Simulation summary

When SrZnAsH [P3m1] is calculated with DFT-HSE06, the theoretical smallest direct gap is 2.116 eV. We ran sX-LDA on InAl5As3Sb3 [P3m1] and found that its theoretical smallest direct gap is 0.658 eV. We ran mBJ on CaZn3O4 [R3m] and found that its theoretical smallest direct gap is 2.863 eV. When LaInSe2 [R3m] is calculated with DSH+SOC, the theoretical smallest direct gap is 2.401 eV. We ran SCAN+rVV10 on ordered Sn0.5Ge0.5O2 [I-4m2] (-1% biaxial strain in the (001) plane) and found that its theoretical smallest direct gap is 2.635 eV. We ran r²SCAN+D4 on enargite-type copper thiophosphate and found that its theoretical smallest direct gap is 1.450 eV. When Ga3B2As5 [Imm2] is calculated with revPBE0, the theoretical smallest direct gap is 2.119 eV. When MgZn2S3 [P-3m1] is calculated with DFT-HSE06, the theoretical smallest direct gap is 2.277 eV. In the lab, BN (hexagonal (layered), P63/mmc) shows a smallest direct gap of 6.42 eV (film, 300 K, photocurrent excitation spectroscopy). We ran DFT-HSE06 on rhombohedral boron nitride and found that its theoretical smallest direct gap is 6.135 eV. In the lab, GaTe (P63/mmc) shows a smallest direct gap of 1.45 eV (film, optical transmission). We ran HSE12 on gallium telluride (GaTe) [Fmm2] (on the lattice of AlTe) and found that its theoretical smallest direct gap is 1.903 eV. We ran r²SCAN+D3(BJ) on ordered Hf0.5Ti0.5S2 [P-3m1] (+3.6% biaxial strain in the (0001) plane, other dimensions held) and found that its theoretical smallest direct gap is 0.575 eV. When InAl2P2Sb [I-4m2] is calculated with mTASK, the theoretical smallest direct gap is 2.370 eV. We ran DFT-HSE06 on Rb2MgZnF6 [Fm-3m] and found that its theoretical smallest direct gap is 8.096 eV. We ran DFT-HSE06 on GeSi2 [I41/amd] (+2.4% biaxial strain in the (001) plane, other dimensions held) and found that its theoretical smallest direct gap is 0.882 eV. In experiments on ZnMoO4 (P2/c), the optical gap is 3.17 eV (at an unstated temperature, by optical absorption, on a powder of microcrystals). We ran r²SCAN+D3(BJ) on ZnMoO4 [P21/c] (-1% biaxial strain in the (001) plane) and found that its theoretical smallest direct gap is 4.628 eV. When scheelite-type barium tungstate is calculated with GW (G₀W₀@r²SCAN), the theoretical smallest direct gap is 7.290 eV. When Rb2AsCl5 [I4mm] is calculated with DFT-PBEsol, the theoretical smallest direct gap is 3.306 eV. When InAl2GaBAs5 [Cm] (+2% biaxial strain in the (001) plane) is calculated with DFT-HSE06, the theoretical smallest direct gap is 1.276 eV, the energy relative to the unstrained cell is 7.248 meV/atom and the mean in-plane stress, positive in tension is 2.606 GPa. We ran DFT-r2SCAN on Al2B3N5 [R3m] (at 20 GPa) and found that its theoretical smallest direct gap is 4.246 eV. Experimentally, unstrained LaAlO3 (perovskite, R-3c) has a band gap of 5.6 eV. When rhombohedral lanthanum aluminate (+2% uniaxial strain along [11-20]) is calculated with DFT-r2SCAN, the theoretical smallest direct gap is 4.175 eV. When ordered PtS1.5Te0.5 [P3m1] (+1.5% biaxial strain in the (0001) plane) is calculated with BEEF-vdW (remark: doubtful: it relaxed to a cell whose proportions differ from the given one's by over 8%), the theoretical smallest direct gap is 0.666 eV. When Na3WO3F3 [R3] (+2.4% uniaxial strain along [0001]) is calculated with DFT-HSE06, the theoretical smallest direct gap is 6.372 eV. When unstrained SnS2 (P-3m1) is measured, the smallest direct gap is 2.88 eV (optical measurement). When 2H-tin disulfide (+1.6% uniaxial strain along [11-20]) is calculated with MGGAC, the theoretical smallest direct gap is 2.747 eV. We ran DFT-HSE06 on SrPbTeO6 [P312] (+4.5% shear strain between [0001] and [11-20]) and found that its theoretical smallest direct gap is 3.438 eV. When Cs2Li2ThO4 [C2/m] is calculated with r²SCAN0, the theoretical smallest direct gap is 6.191 eV. When Sr2PbSe3 [P-3m1] is calculated with r²SCAN0, the theoretical smallest direct gap is 3.366 eV. We ran DFT-PBEsol on BaMg2Sb2 [Fddd] and found that its theoretical smallest direct gap is 0.369 eV. When SO3 [P6322] is calculated with DFT-HSE06, the theoretical smallest direct gap is 0.904 eV. We ran r²SCAN0 on ordered PbS0.25Te0.75 [C2/m] (+0.75% uniaxial strain along [010]) and found that its theoretical smallest direct gap is 1.916 eV. When calcium peroxide (CaO2) [Immm] is calculated with r²SCAN+rVV10, the theoretical smallest direct gap is 2.901 eV. As measured, unstrained KCl (Fm-3m) has a band gap of 8.7 eV. We ran PBE0 on rock salt potassium chloride [Fm-3m] (on the lattice of TlCl) and found that its theoretical smallest direct gap is 7.191 eV. We ran DFT (LDA) on ZrPtS3Te [P3m1] (remark: doubtful: the gap is so narrow that the bands may be crossed or inverted) and found that its theoretical smallest direct gap is 0.626 eV.